According to HSE12s, ZnSrSi (P63/mmc) has a V/N of 24.2 Å³/atom.

At the SevenNet-l3i5 (machine-learned potential) level, ScAg2CsP2O8 (P-3m1) shows a V/N of 14.5 Å³/atom.

According to DFT (PBEsol), In4SbBi3 (P-43m) has a V/N of 37.1 Å³/atom.

According to AM05, AuPtTi (P4/nmm) has a V/N of 15.8 Å³/atom.

According to DFT (r2SCAN), GaHf2O (R3m) has a V/N of 15.3 Å³/atom.

Experiment gives CaCN2 (R-3m) a volume of 14.54 Å³/atom (diffraction). At the DFT (r2SCAN) level, CaCN2 (R-3m) shows a V/N of 14.6 Å³/atom.

As measured, unstrained AuTi (Pm-3m) has a volume of 17.23 Å³/atom (diffraction). At the rev-vdW-DF2 level, B11 AuTi (P4/nmm) (+1.6% uniaxial strain along [001]) shows a V/N of 16.9 Å³/atom.

At the rev-vdW-DF2 level, GaNa4I5 (C2/m) shows a V/N of 34.2 Å³/atom.

According to r²SCAN+SOC, WMo4Ta (Amm2) has a V/N of 16.0 Å³/atom.

At the hybrid DFT (HSE06) level, Sn2Ni2BaO7 (I4/mmm) (remark: not the ground state) shows a V/N of 12.2 Å³/atom.

At the DFT (r2SCAN) level, Al2GaInN4 (I-4) (+1.5% biaxial strain in the (001) plane) shows a V/N of 11.9 Å³/atom.

At the r²SCAN+D3(BJ) level, ZnAl2TiO6 (R3) shows a V/N of 9.2 Å³/atom.